Simulation summary

AlCr3GaMn (space group P4mm)
functional: PET-OMat-S (machine-learned potential)
V/N: 12.4 Å³/atom

Al2CoIr (space group Fm-3m), (110) slab, film thickness 16.5 Å
functional: LDA
remark: doubtful: it includes the strain energy of another functional's geometry
γ_surf: 2.29 J/m^2

ordered Ta0.5Nb0.5P2 (space group Cm)
functional: PBEsol
computed band gap Eg: 0.00 eV

Cu3Ni (space group Pm-3m), (111) slab, film thickness 8.2 Å
functional: AM05
γ_surf: 2.18 J/m^2

Si4TaTi (space group Amm2), (010) slab, film thickness 3.5 Å
functional: PBE
remark: doubtful: it includes the strain energy of another functional's geometry
γ_surf: 2.02 J/m^2

In (indium) (space group Fm-3m)
functional: PBEsol
V/N: 25.3 Å³/atom
experiment: In (I4/mmm): volume 26.02 Å³/atom (diffraction)

ordered Mg0.5Zn0.5O (space group P-4m2), Sb substituting for Mg, 1 of 8 replaced
functional: r²SCAN
remark: doubtful: it includes the strain energy of another functional's geometry
substitution energy E_sub: 6.49 eV

PbFCl-type ClFSr, S substituting for Cl, 1 of 8 replaced
functional: PBEsol
cell spin magnetic moment: 0.998 μ_B
maximum atom-resolved spin moment: 0.480 μ_B

MnP-type rhodium germanide, (001) slab, film thickness 9.7 Å
functional: PW91
remark: doubtful: it includes the strain energy of another functional's geometry
γ_surf: 1.56 J/m^2

Fe (iron), (110)-oriented film, roughly 14 Å in thickness, outermost Fe sites occupied by Cu
functional: PBEsol
electronic density of states near the Fermi level (within about 0.2 eV): 0.993 states/eV per atom
spin polarization near EF: 5.14 %
maximum atom-resolved spin moment: 2.318 μ_B

Al5CuMoW (space group P4/mmm), neutral Cu on the Al site (next to 8 Al and 4 W), 32-site supercell, all Δμ = 0 relative to the elemental phases
functional: r²SCAN
remark: doubtful: it includes the strain energy of another functional's geometry
formation enthalpy: 1.01 eV

TaMoCo4 (space group F-43m), Au substituting for Co, 1 in 16
functional: PBE
electronic density of states near the Fermi level (within about 0.4 eV): 1.505 states/eV per atom